Simulation summary

Crystal, Symmetry, Case, Functional, Result, measured
PdSrF6, Fm-3m, -, evGW0@PBEsol, calculated minimum direct energy gap 6.987 eV, -
epsilon-InSe, P-6m2, +0.8% uniaxial strain along [0001], Hartree-Fock, calculated minimum direct energy gap 6.946 eV, "unstrained InSe (P-6m2): band gap 1.31 eV (4 K, near-band-edge photoluminescence peak)"
KSbTe2, P4mm, -, HSE06, calculated minimum direct energy gap 0.494 eV, -
TaGaBa2O6, Fm-3m, -, MS1, calculated minimum direct energy gap 4.301 eV, -
cristobalite-type BPO4, I-4, at 12 GPa, HSE06, calculated minimum direct energy gap 10.83 eV, -
V5NbHf2S12, P1, +2.4% biaxial strain in the (001) plane, HSE06, calculated minimum direct energy gap 1.434 eV; strain-induced change in total energy 7.886 meV atom⁻¹; avg. in-plane stress (+ = tension) 2.472 GPa, -
Zr2SiGeO8, I-4m2, +2% biaxial strain in the (110) plane, r2SCAN, calculated minimum direct energy gap 5.315 eV, -
bulk Janus 3R-MoSSe, -, +0.75% biaxial strain in the (0001) plane, GAM, calculated minimum direct energy gap 1.487 eV, -
YSH, P63/mmc, +2% biaxial strain in the (11-20) plane, HSE06, calculated minimum direct energy gap 2.863 eV; strain-induced change in total energy 7.665 meV atom⁻¹; avg. in-plane stress (+ = tension) 3.936 GPa, -
HgCdTeSe, Cm, -, HSE06, calculated minimum direct energy gap 0.544 eV; hole effective mass (harmonic mean over directions) 0.126 mₑ, -
Sc2InAlN4, P2/m, +2.4% uniaxial strain along [100], HSE06, calculated minimum direct energy gap 2.755 eV, -
Pt2TiS3Se3, P3m1, -1.5% biaxial strain in the (0001) plane, HISS, calculated minimum direct energy gap 1.272 eV, -
SnMgAg2S3Se, Cm, -, GW (G₀W₀@HSE06), calculated minimum direct energy gap 1.833 eV, -
KTlI2, R3m, +3% uniaxial strain along [11-20], HSE06, calculated minimum direct energy gap 3.601 eV; strain-induced change in total energy 1.308 meV atom⁻¹; stress along the uniaxial loading direction (positive for tension) 0.304 GPa, -
2H-SiC, P63mc, "+1.6% uniaxial strain along [1-100], other dimensions held", B1WC, calculated minimum direct energy gap 4.911 eV, "unstrained SiC (3C, F-43m): smallest direct gap 6.0 eV (298 K)"
Sr4OSe3, P4/mmm, -, evGW0@PBEsol, calculated minimum direct energy gap 3.371 eV, -